Volume: theory against experiment

### K2MgCr2O8·2H2O (P-1)
| source | value | notes |
|---|---|---|
| measured | 12.42 Å³/atom | diffraction |
| r²SCAN+rVV10 | 11.93 Å³/atom | calculated |
| r2SCAN | 12.23 Å³/atom | calculated |

### Pb2CrF7 (P21/c)
| source | value | notes |
|---|---|---|
| measured | 14.65 Å³/atom | 293 K, diffraction |
| r²SCAN+U | 14.3 Å³/atom | calculated |

### hcp Cd (P63/mmc)
| source | value | notes |
|---|---|---|
| measured | 21.59 Å³/atom | diffraction |
| r²SCAN+SOC | 21.97 Å³/atom | calculated |
| PBE | 22.69 Å³/atom | calculated |
| PBEsol | 20.99 Å³/atom | calculated |
| vdW-DF3-opt2 | 21.78 Å³/atom | calculated |
| PBE0 | 21.95 Å³/atom | calculated |
| HSE06 | 22.08 Å³/atom | calculated |
| SevenNet-0 (machine-learned potential) | 22.97 Å³/atom | calculated |
| rSCAN | 21.79 Å³/atom | calculated |

### C24H18NPS (P-1)
| source | value | notes |
|---|---|---|
| measured | 10.67 Å³/atom | 293 K, diffraction |
| MACE-MPA-0+D3(BJ) (machine-learned potential) | 10.67 Å³/atom | calculated |
| rVV10 | 10.16 Å³/atom | calculated |

### CoC6H2O4N2·4H2O (C2/c)
| source | value | notes |
|---|---|---|
| measured | 9.51 Å³/atom | 100 K, diffraction |
| r²SCAN+U+rVV10 | 9.15 Å³/atom | calculated |
| r²SCAN+rVV10 | 9.08 Å³/atom | calculated |

### Zr2Ni (I4/mcm)
| source | value | notes |
|---|---|---|
| measured | 18.47 Å³/atom | diffraction |
| measured | 18.32 Å³/atom | diffraction |
| LDA | 17.2 Å³/atom | calculated |
| PBEsol | 17.69 Å³/atom | calculated |
| r2SCAN | 18.29 Å³/atom | calculated |
| PW91 | 18.36 Å³/atom | calculated |
| PET-OMat-S (machine-learned potential) | 18.45 Å³/atom | calculated |
| PBE | 18.45 Å³/atom | calculated |
| PET-OMAD-S (machine-learned potential) | 17.67 Å³/atom | calculated |
| optB88-vdW | 18.15 Å³/atom | calculated |

### alamosite (PbSiO3)
| source | value | notes |
|---|---|---|
| measured | 14.93 Å³/atom | diffraction |
| measured | 14.79 Å³/atom | diffraction |
| PBE | 15.74 Å³/atom | calculated |
| PBE0 | 15.28 Å³/atom | calculated |
| PBE+D3 | 15.02 Å³/atom | calculated |
| LDA | 14.21 Å³/atom | calculated |
| r²SCAN+D3 | 14.67 Å³/atom | calculated |
| AM05 | 15.31 Å³/atom | calculated |
| HSE06 | 15.32 Å³/atom | calculated |
| revTPSS | 15.03 Å³/atom | calculated |

### PrMo2Si2C (P4/mmm)
| source | value | notes |
|---|---|---|
| measured | 16.01 Å³/atom | 295 K, diffraction |
| vdW-DF3-opt1 | 16.04 Å³/atom | calculated |
| PBE | 16.26 Å³/atom | calculated |
| PET-OMat-S (machine-learned potential) | 16.26 Å³/atom | calculated |
| MACE-MPA-0 (machine-learned potential) | 16.44 Å³/atom | calculated |
| PBEsol | 15.83 Å³/atom | calculated |
| r2SCAN | 16.18 Å³/atom | calculated |
| r²SCAN+rVV10 | 16.08 Å³/atom | calculated |

### C8H12Cu2O8P2 (P21/c)
| source | value | notes |
|---|---|---|
| measured | 9.40 Å³/atom | 90 K, diffraction |
| r²SCAN+rVV10 | 9.17 Å³/atom | calculated |

### TmCd (Pm-3m)
| source | value | notes |
|---|---|---|
| measured | 24.21 Å³/atom | diffraction |
| PBE | 27.06 Å³/atom | calculated |
| PBE+D3+U | 26.09 Å³/atom | calculated |

### Na2Fe3(PO4)3 (C2/c)
| source | value | notes |
|---|---|---|
| measured | 11.13 Å³/atom | diffraction |
| r²SCAN+U | 10.98 Å³/atom | calculated |

### YbB12 (Fm-3m)
| source | value | notes |
|---|---|---|
| measured | 7.98 Å³/atom | 100 K, diffraction |
| PBEsol | 7.891 Å³/atom | calculated |
| r²SCAN+rVV10 | 7.97 Å³/atom | calculated |
| LDA | 7.7 Å³/atom | calculated |
| r2SCAN | 8 Å³/atom | calculated |
| PET-OMat-S (machine-learned potential) | 7.958 Å³/atom | calculated |
| MACE-MPA-0 (machine-learned potential) | 7.999 Å³/atom | calculated |
| PBEsol+D3(BJ)-ATM | 7.773 Å³/atom | calculated |
| HSE06 | 8.015 Å³/atom | calculated |

### SrAl2O(BO3)2 (R-3c)
| source | value | notes |
|---|---|---|
| measured | 13.76 Å³/atom | diffraction |
| r²SCAN+rVV10 | 13.84 Å³/atom | calculated |
| HSE06 | 13.96 Å³/atom | calculated |
| r2SCAN | 13.94 Å³/atom | calculated |

### CaPtGe (Pnma)
| source | value | notes |
|---|---|---|
| measured | 19.59 Å³/atom | diffraction |
| r2SCAN | 19.61 Å³/atom | calculated |
| PBEsol | 19.21 Å³/atom | calculated |
| PBE | 20.07 Å³/atom | calculated |

### RbPbPS4 (P212121)
| source | value | notes |
|---|---|---|
| measured | 26.44 Å³/atom | 153 K, diffraction |
| r2SCAN | 27.72 Å³/atom | calculated |
| r²SCAN+rVV10 | 26.52 Å³/atom | calculated |

### CsLiF2 (C2/c)
| source | value | notes |
|---|---|---|
| measured | 17.88 Å³/atom | diffraction |
| PBE | 18.74 Å³/atom | calculated |
| r2SCAN | 17.7 Å³/atom | calculated |
| HSE06 | 18.18 Å³/atom | calculated |
| the RPA on the volume (on PBEsol's orbitals) | 17.77 Å³/atom | calculated |
| r²SCAN+rVV10 | 17.22 Å³/atom | calculated |